First-principles data

Q: What does DFT (PBEsol) give for Ta2NbMo3C3 (P3m1)?
A: The energy of formation is -0.4 eV per atom.

Task: estimate the rMS-RPBEl result for BaZrAs2O8 (#147).
Answer: energy of formation -2.1 eV per atom

Q: What does MACE-MPA-0 (machine-learned potential) give for Ti8Mo2NiPt (I4/mmm)?
A: The energy of formation is -0.3 eV per atom.

Q: What does MACE-MPA-0+D3(BJ) (machine-learned potential) give for the potassium tantalum oxide K7TaO6 (#146)?
A: The energy of formation is -1.8 eV per atom.

Q: What does PET-OMat-S (machine-learned potential) give for Ir2Cu2Ni intermetallic (#166)?
A: The energy of formation is 0.1 eV per atom.

Q: What does mBEEF give for the lanthanum platinum selenide La2PtSe (#123)?
A: The energy of formation is -1.6 eV per atom.

Q: What does PET-OMat-S (machine-learned potential) give for Cs2TiBr4Cl2 (I4/mmm)?
A: The energy of formation is -1.8 eV per atom.

Task: estimate the DFT-LDA result for the copper mercury oxide Cu2HgO4 (#141) (remark: doubtful: it includes the strain energy of another functional's geometry).
Answer: energy of formation -0.6 eV per atom

Task: estimate the optB86b-vdW result for the scandium zirconium nitride ScZr2N2 (#71) (remark: doubtful: it includes the strain energy of another functional's geometry).
Answer: energy of formation -1.6 eV per atom

Q: What does TM give for TaAlCo4 intermetallic (#216)?
A: The energy of formation is -0.2 eV per atom.

Q: What does DFT (PBEsol) give for the lanthanum platinum copper silicide LaPt2CuSi2 (#164)?
A: The energy of formation is -0.9 eV per atom.

Task: estimate the PET-MAD-S 1.6 (machine-learned potential) result for the hafnium niobium germanide HfNbGe2 (#166).
Answer: energy of formation -0.4 eV per atom

Task: estimate the r2SCAN+D3(BJ)-ATM result for Sr2O5I (#5).
Answer: energy of formation -1.9 eV per atom

Task: estimate the r2SCAN-L result for Mg6LaSc (P4/mmm).
Answer: energy of formation -0.1 eV per atom

Q: What does r2SCAN+SOC give for the strontium gold palladium silicide SrAuPdSi2 (#119)?
A: The energy of formation is -0.7 eV per atom.

Task: estimate the DFT-LDA result for the lead titanium tin oxide PbTi2SnO6 (#38) (remark: doubtful: it includes the strain energy of another functional's geometry).
Answer: energy of formation -2.7 eV per atom

Task: estimate the SevenNet-l3i5 (machine-learned potential) result for Zr4CoPd intermetallic (#123).
Answer: energy of formation -0.3 eV per atom

Q: What does PET-OMat-S (machine-learned potential) give for GaAl4P4Sb (R3m)?
A: The energy of formation is -0.4 eV per atom.

Task: estimate the r2SCAN meta-GGA result for the calcium magnesium sulfide CaMgS2 (#123).
Answer: energy of formation -2.0 eV per atom

Q: What does HSE06 hybrid DFT give for the strontium tin telluride SrSnTe2 (#166)?
A: The energy of formation is -1.1 eV per atom.

Q: What does r2SCAN meta-GGA give for MgCu2SiS2Se2 (#42)?
A: The energy of formation is -0.7 eV per atom.

Task: estimate the DFT (PBEsol) result for Cd3SSe2 (#12).
Answer: energy of formation -0.5 eV per atom

Q: What does HSE06+D3(BJ) give for the tantalum tungsten vanadium sulfide TaWV2S8 (#156)?
A: The energy of formation is -1.1 eV per atom.

Task: estimate the HSE06 hybrid DFT result for Hf2RuCu intermetallic (#225).
Answer: energy of formation -0.5 eV per atom

Q: What does r2SCAN meta-GGA give for PtNi2Ga intermetallic (#119)?
A: The energy of formation is -0.4 eV per atom.

Task: estimate the HSE06 hybrid DFT result for the zinc indium telluride Zn5InTe (#123).
Answer: energy of formation 0.1 eV per atom

Q: What does DFT (PBEsol) give for Si3SnO6 (#166)?
A: The energy of formation is -1.5 eV per atom.

Task: estimate the RPA@r2SCAN result for BaNi3Ag2 intermetallic (#191).
Answer: energy of formation 0.1 eV per atom

Q: What does r2SCAN meta-GGA give for Al2Pd3Zn intermetallic (#123)?
A: The energy of formation is -0.8 eV per atom.

Task: estimate the r2SCAN meta-GGA result for the cadmium hafnium tin oxide Cd2HfSnO6 (#146).
Answer: energy of formation -2.2 eV per atom

Task: estimate the DFT-LDA result for ScAuCo4 intermetallic (#216) (remark: doubtful: it includes the strain energy of another functional's geometry).
Answer: energy of formation -0.2 eV per atom

Task: estimate the optB88-vdW result for the silver antimonide Ag3Sb (#59) (remark: doubtful: it includes the strain energy of another functional's geometry).
Answer: energy of formation 0.1 eV per atom
Experimentally, Ag3Sb (Pmmn) has a formation enthalpy of 1.13 kJ/mol (powder, EMF of galvanic cells).